* SrTi2ZrO6 (P4/mmm, No. 123): TPSS (remark: doubtful: it includes the strain energy of another functional's geometry) formation enthalpy -2.84 eV/atom
* Rb2MnBr4 (I4/mmm, No. 139): LDA (remark: not the ground state; doubtful: it includes the strain energy of another functional's geometry) formation enthalpy -1.46 eV/atom
* NaLaZr2O6 (C2/c, No. 15): HSE06 formation enthalpy -3.25 eV/atom
* half-Heusler ScAuSn (F-43m, No. 216): HSE06 (remark: doubtful: it includes the strain energy of another functional's geometry) formation enthalpy -0.86 eV/atom
* Sc5Ga3 (P63/mcm, No. 193): PET-OMAD-S (machine-learned potential) formation enthalpy -0.55 eV/atom [observed: formation enthalpy = -475.2 kJ/mol (powder, 298 K, direct synthesis calorimetry)]
* Ba2RuAu (R3m): r2SCAN formation enthalpy -0.11 eV/atom
* V2Pd3Pt3 (Fmmm, No. 69): PBEsol formation enthalpy -0.37 eV/atom
* ThCr2Si2-type NpCo2Si2: LDA (remark: not the ground state) formation enthalpy -0.47 eV/atom
* ScIn2S4 (R-3m): PET-OMAD-S (machine-learned potential) (remark: doubtful: it includes the strain energy of another functional's geometry) formation enthalpy -0.97 eV/atom
* InGa3As2Sb2 (Pmm2, No. 25): PBEsol formation enthalpy -0.16 eV/atom
* K2HgSiSSe3 (Cm, No. 8): MACE-MPA-0 (machine-learned potential) formation enthalpy -0.74 eV/atom
* CdSnBr6 (R-3, No. 148): mBEEF (remark: doubtful: it includes the strain energy of another functional's geometry) formation enthalpy -0.82 eV/atom
* Ti6CoAg (I4/mmm, No. 139): HSE06 (remark: doubtful: it includes the strain energy of another functional's geometry) formation enthalpy 0.10 eV/atom
* Cd2HgO3 (C2/m, No. 12): MACE-MPA-0 (machine-learned potential) formation enthalpy -0.85 eV/atom
* Ba2SrRuSe6 (I4/m, No. 87): r2SCAN formation enthalpy -1.31 eV/atom
* Ti3Pt3Si2Ge (P-6, No. 174): PBEsol formation enthalpy -0.97 eV/atom
* Si6H18F2N2Pd (C2/m, No. 12): mBEEF (remark: doubtful: it includes the strain energy of another functional's geometry) formation enthalpy -0.24 eV/atom
* Au2GeSe3 (Cm, No. 8): PBEsol formation enthalpy 0.00 eV/atom
* Lu3O (P6322, No. 182): HSE06 formation enthalpy -1.39 eV/atom
* In2Ga2SeTe3 (R3m, No. 160): PBEsol formation enthalpy -0.28 eV/atom
* Sc3Ir2Ag3 (P-62m, No. 189): r2SCAN formation enthalpy -0.58 eV/atom
* Sn2MoS2Se4 (P3m1, No. 156): PET-OMat-S (machine-learned potential) (remark: doubtful: it includes the strain energy of another functional's geometry) formation enthalpy -0.18 eV/atom
* KRuAlH6 (P312, No. 149): HSE06 formation enthalpy -0.34 eV/atom
* SrCu2GeSe4 (P3221, No. 154): MACE-MPA-0+D3(BJ) (machine-learned potential) formation enthalpy -0.69 eV/atom
* As2Te5 (C2/m, No. 12): LAK (remark: doubtful: it includes the strain energy of another functional's geometry) formation enthalpy 0.13 eV/atom
* AuCo4NiSn2 (Amm2, No. 38): r2SCAN (remark: doubtful: it includes the strain energy of another functional's geometry) formation enthalpy 0.19 eV/atom
* NaNbWO6 (P-421m): HSE06 formation enthalpy -2.40 eV/atom
* MgZrO3 (R-3c, No. 167): r2SCAN formation enthalpy -3.34 eV/atom
* Al4Sb3Se (Cmmm, No. 65): MACE-MPA-0 (machine-learned potential) formation enthalpy -0.11 eV/atom
* CoPtAs (P4/nmm, No. 129): LDA (remark: doubtful: it includes the strain energy of another functional's geometry) formation enthalpy -0.25 eV/atom
* NbV2C (Cmcm): PBEsol formation enthalpy -0.41 eV/atom
* BaLiSeF (P4/nmm, No. 129): r2SCAN-L formation enthalpy -2.64 eV/atom